Crystal	Symmetry	Case	Method	Remark	Result	experimental value
Ir2Co3Cr3	P-6m2, hexagonal	+0.8% (0001) biaxial strain	PET-MAD-S 1.6 (machine-learned potential)	-	strain energy Es 1.939 meV per atom; average in-plane stress (tensile positive) 3.178 GPa	-
CuSrP	P6_3/mmc, hexagonal	-	LDA	-	V/N 19.5 Å3/atom	-
4H-SiC	-	-3% (0001) biaxial strain	r2SCAN	-	theoretical minimum direct band gap 3.647 eV	unstrained SiC (3C, F-43m): smallest direct gap 6.0 eV (298 K)
Zn2Na2O3	P4_32_12, tetragonal	-	r2SCAN	-	V/N 12.7 Å3/atom	Zn2Na2O3 (P21/c): volume 12.91 Å³/atom (diffraction)
cubic AlSb	-	+4.5% (111) biaxial strain	PBEsol	doubtful	total (electronic + ionic) dielectric constant 15.0	unstrained AlSb (F-43m): static permittivity 12.04
tetragonal TiPbO3	-	-	GLLB-SC	-	theoretical minimum direct band gap 4.203 eV	-
Ti2PbSrO6	I-42m, tetragonal	+0.75% (110) biaxial strain	PBE	-	theoretical VBM–CBM gap 1.89 eV	Pb0.5Sr0.5TiO3 (alloy): optical gap 3.55 eV (film)
CdHgSTe	P3m1	-	Stillinger-Weber (force field)	-	wavenumber of the lowest-lying optical phonon at the Brillouin zone centre (negative if imaginary) 55.76 cm-1	-